Calculated properties

Task: estimate the DFT-r2SCAN result for Au5CoCu4Bi2 [Cm] (remark: not the ground state).
Answer: E_form 0.11 eV per atom

Q: What does DFT (LDA) give for VMo3 [Fm-3m] (at a pressure of 5 GPa)?
A: The mean atomic volume is 14.1 Å³ per atom.

Q: What does DFT-r2SCAN give for TaNbN2 [P-3m1]?
A: The E_form is -1.13 eV per atom.

Task: estimate the r²SCAN+D3(BJ) result for Si10H16O5 [P1] (at a pressure of 2 GPa).
Answer: mean atomic volume 11.8 Å³ per atom

Task: estimate the PBEsol+D3(BJ) result for RbMgBiCl6 [P312] (remark: doubtful: it relaxed to a cell whose proportions differ from the given one's by over 8%; without LO-TO splitting).
Answer: highest-frequency Γ mode without LO–TO splitting 311 1/cm

Q: What does DFT-PBEsol give for CaSc2Pt3 [P4/mmm]?
A: The mean atomic volume is 18.4 Å³ per atom.

Task: estimate the DFT-PBEsol result for Y4Au2InGa [R-3m].
Answer: E_form -0.70 eV per atom

Task: estimate the MACE-MPA-0 (machine-learned potential) result for hafnium diantimonide [Pnma].
Answer: lowest q = 0 optical phonon frequency ν_opt (minus sign if imaginary) 53.72 1/cm

Q: What does DFT (LDA) give for iron(III) antimonate [I41md] (spin-polarized, FM) (remark: doubtful: it includes the strain energy of another functional's geometry)?
A: The E_form is -1.60 eV per atom.

Q: What does DFT-HSE06 give for InAl2Ga2Sb5 [Cm] (ordered Cm structure)?
A: The E_form is -0.25 eV per atom.

Q: What does PET-MAD-S 1.6+D3(BJ) (machine-learned potential) give for InGa7Se5S3 [P3m1]?
A: The elastic modulus C44 is 10.29 GPa and the Poisson's ratio νH in the Hill approximation is 0.255.

Q: What does TASK give for C27H22N2O [P-1] (at 3 GPa)?
A: The hole conductivity effective mass (directional harmonic mean) is 1.986 m₀.

Task: estimate the DFT-PBEsol result for MnFe14Co [Cmmm] (uniaxially strained by -0.5% along [100]).
Answer: mean atomic volume 10.8 Å³ per atom

Q: What does MACE-MPA-0+D3(BJ) (machine-learned potential) give for Li2HfBr6 [P-31m]?
A: The elastic modulus C44 is 4.93 GPa and the Poisson's ratio νH in the Hill approximation is 0.249.

Task: estimate the DD-r²SCANH result for KNaBeGeCl6 [R3] (+2% equibiaxial strain in (0001), other strain components zero).
Answer: theoretical band gap 7.22 eV

Task: estimate the DFT-PBEsol result for YWF6 [Fm-3m].
Answer: mean atomic volume 18.3 Å³ per atom

Task: estimate the PBE0-1/3 result for Cu3PSe4 [Pmn21].
Answer: theoretical band gap 2.42 eV
When Cu3PSe4 (Pmn21) is measured, the band gap is 1.4 eV (powder, 295 K, diffuse reflectance).

Task: estimate the DFT (LDA) result for C4H10S [P1].
Answer: average electron effective mass 0.89 m₀

Task: estimate the DFT-PBEsol result for TaAg2Al2Ge [I4/mmm] (remark: without LO-TO splitting).
Answer: highest-frequency Γ mode without LO–TO splitting 285 1/cm

Task: estimate the DFT-PBEsol result for Y3Co4As4 [Immm].
Answer: theoretical band gap 0.00 eV

Task: estimate the DFT-r2SCAN result for NiAg2CuO4 [P2/m] ((001)-plane biaxial strain: -0.5%).
Answer: mean atomic volume 11.4 Å³ per atom

Task: estimate the DFT-r2SCAN result for Ta9Cu [Cmmm] (at a pressure of 4.5 GPa).
Answer: mean atomic volume 17.1 Å³ per atom

Task: estimate the SevenNet-0+D3(BJ) (machine-learned potential) result for C26H10N4Se4 [P-1].
Answer: mean atomic volume 12.5 Å³ per atom

Task: estimate the DFT-r2SCAN result for MgZn4S3Se2 [I-4m2] (fixed CdZn4S3Se2 cell).
Answer: theoretical band gap 2.46 eV

Task: estimate the DFT-PBEsol result for Ag3Al5 [Pmmm].
Answer: mean atomic volume 16.4 Å³ per atom

Q: What does OFR2 give for Y2Cu2Se [P-6m2]?
A: The E_form is -0.90 eV per atom.

Task: estimate the PET-OMAD-S (machine-learned potential) result for a sheet of NbWTe4 (+0.5% uniaxial strain in its plane, at right angles to a shortest lattice vector).
Answer: E_strain 0.175 meV per atom and σ2D (uniaxial, tensile positive) 0.301 N/m

Q: What does DFT-HSE06 give for UCuAs2 [P4/nmm] ((001)-plane biaxial strain: +0.5%)?
A: The theoretical band gap is 0.00 eV.

Q: What does DFT-PBEsol give for CoRu5Sn6 [C2/m] ((001)-plane biaxial strain: -2.4%)?
A: The electronic DOS in a window of about ±0.4 eV centered on the Fermi energy is 0.962 states/eV per atom, the electron spin polarization in an energy window around EF is -22.19 %, the largest atomic spin magnetic moment is 1.167 μB, the E_strain is 11.53 meV per atom and the mean in-plane stress (negative in compression) is -4.595 GPa.

Q: What does MACE-MPA-0 (machine-learned potential) give for Pb2TiSiO6 [P4/mmm] (remark: without LO-TO splitting)?
A: The highest-frequency Γ mode without LO–TO splitting is 687 1/cm.

Task: estimate the DFT-PBEsol result for MgNi4Zn3 [P4/mmm].
Answer: mean atomic volume 11.9 Å³ per atom

Q: What does SevenNet-l3i5 (machine-learned potential) give for Pd5Si [C2/m]?
A: The E_form is -0.36 eV per atom.